Calculated properties

RhCu7 [Fm-3m]
functional: PET-MAD-S 1.6 (machine-learned potential)
remark: without LO-TO splitting
highest zone-center phonon frequency: 276 cm⁻¹

Sr2TiIrO6 [C2/m]
functional: DFT-PBEsol
remark: without LO-TO splitting
highest zone-center phonon frequency: 810 cm⁻¹

HfZr4N5 [I4/mmm]
functional: DFT-PBEsol
remark: without LO-TO splitting
highest zone-center phonon frequency: 525 cm⁻¹

tetragonal urea (CH$_{4}$N$_{2}$O), under 4 GPa
functional: r2SCAN+D3(BJ)
remark: without LO-TO splitting
highest zone-center phonon frequency: 3597 cm⁻¹
expt.: CH4N2O (P-421m): highest zone-centre phonon 3453 cm⁻¹ (film, FTIR transmission)

BiCa$_{2}$MgSb [Cmc2$_{1}$]
functional: DFT (r2SCAN)
remark: without LO-TO splitting
highest zone-center phonon frequency: 258 cm⁻¹

SrMgGa4 [P-6m2]
functional: PET-OMat-S (machine-learned potential)
remark: without LO-TO splitting
highest zone-center phonon frequency: 190 cm⁻¹

MgOPb$_{3}$ [Pm$\bar{3}$m]
functional: DFT-PBEsol
remark: without LO-TO splitting
highest zone-center phonon frequency: 125 cm⁻¹

F$_{4}$O$_{2}$Os [P6$_{1}$], +1% (0001) biaxial strain
functional: HSE06+D3(BJ)
remark: without LO-TO splitting
highest zone-center phonon frequency: 1072 cm⁻¹

V2Co3NiSi6 [R3m]
functional: MACE-MPA-0 (machine-learned potential)
remark: without LO-TO splitting
highest zone-center phonon frequency: 354 cm⁻¹

C$_{4}$H$_{8}$N$_{2}$O$_{4}$ [C2/m]
functional: rVV10
remark: without LO-TO splitting
highest zone-center phonon frequency: 3130 cm⁻¹

Ga5Al3N4P4 [R3m]
functional: SevenNet-0 (machine-learned potential)
remark: without LO-TO splitting
highest zone-center phonon frequency: 625 cm⁻¹

MgSSc$_{3}$ [Cmmm]
functional: MACE-MPA-0 (machine-learned potential)
remark: without LO-TO splitting
highest zone-center phonon frequency: 428 cm⁻¹

GeRu$_{3}$Si$_{2}$Zr$_{3}$ [P$\bar{6}$2m]
functional: SevenNet-0 (machine-learned potential)
remark: without LO-TO splitting
highest zone-center phonon frequency: 321 cm⁻¹

Mg$_{3}$Pd$_{2}$Zn [Cmmm]
functional: PET-OMAD-S (machine-learned potential)
remark: without LO-TO splitting
highest zone-center phonon frequency: 279 cm⁻¹

BRu$_{6}$Si$_{2}$ [P$\bar{6}$2m]
functional: DFT-PBEsol
remark: without LO-TO splitting
highest zone-center phonon frequency: 622 cm⁻¹

Na$_{4}$O$_{5}$S [I4]
functional: DFT-PBEsol
remark: without LO-TO splitting
highest zone-center phonon frequency: 894 cm⁻¹

AlCo$_{4}$GeMn$_{2}$ [R$\bar{3}$m]
functional: PET-OMat-S (machine-learned potential)
remark: without LO-TO splitting
highest zone-center phonon frequency: 342 cm⁻¹

Cu$_{7}$W$_{6}$ [R$\bar{3}$m]
functional: DFT (r2SCAN)
remark: without LO-TO splitting
highest zone-center phonon frequency: 365 cm⁻¹

plutonium(III) fluoride [P6$_{3}$/m]
functional: SevenNet-0 (machine-learned potential)
remark: without LO-TO splitting
highest zone-center phonon frequency: 378 cm⁻¹

AsCaCo$_{2}$P [I4mm]
functional: MACE-MPA-0 (machine-learned potential)
remark: doubtful: it relaxed to a cell whose proportions differ from the given one's by over 8%; without LO-TO splitting
highest zone-center phonon frequency: 336 cm⁻¹

Co$_{3}$Fe$_{3}$Ni$_{5}$Pd [Pmm2]
functional: EAM (force field)
remark: without LO-TO splitting
highest zone-center phonon frequency: 302 cm⁻¹

MnPd$_{6}$Ta [P4/mmm]
functional: DFT (r2SCAN)
remark: without LO-TO splitting
highest zone-center phonon frequency: 213 cm⁻¹

La$_{3}$Sb$_{5}$Sc [P6$_{3}$/mcm]
functional: PET-OMat-S (machine-learned potential)
remark: without LO-TO splitting
highest zone-center phonon frequency: 253 cm⁻¹

cadmium metastannate [R$\bar{3}$c]
functional: SevenNet-0+D3(BJ) (machine-learned potential)
remark: without LO-TO splitting
highest zone-center phonon frequency: 689 cm⁻¹

SrSi2 [P4332]
functional: DFT (LDA)
remark: without LO-TO splitting
highest zone-center phonon frequency: 429 cm⁻¹

lutetium polonide [Fm$\bar{3}$m]
functional: vdW-DF
remark: without LO-TO splitting
highest zone-center phonon frequency: 104 cm⁻¹

SrCaSn2O6 [P4/mmm]
functional: AM05
remark: without LO-TO splitting
highest zone-center phonon frequency: 814 cm⁻¹

Ba$_{3}$Pt$_{4}$Sc [P4/mmm]
functional: SevenNet-0 (machine-learned potential)
remark: without LO-TO splitting
highest zone-center phonon frequency: 181 cm⁻¹

AuCu$_{2}$In$_{2}$NiTi$_{2}$ [P$\bar{4}$m2]
functional: SevenNet-l3i5 (machine-learned potential)
remark: without LO-TO splitting
highest zone-center phonon frequency: 211 cm⁻¹

Ba$_{2}$MoO$_{6}$Sc [Fm$\bar{3}$m]
functional: MACE-MPA-0 (machine-learned potential)
remark: without LO-TO splitting
highest zone-center phonon frequency: 711 cm⁻¹

Hg$_{2}$STe$_{2}$Zn [I$\bar{4}$m2]
functional: DFT-PBEsol
remark: without LO-TO splitting
highest zone-center phonon frequency: 226 cm⁻¹

Co$_{13}$Rh$_{3}$ [Cmm2]
functional: SevenNet-0 (machine-learned potential)
remark: without LO-TO splitting
highest zone-center phonon frequency: 284 cm⁻¹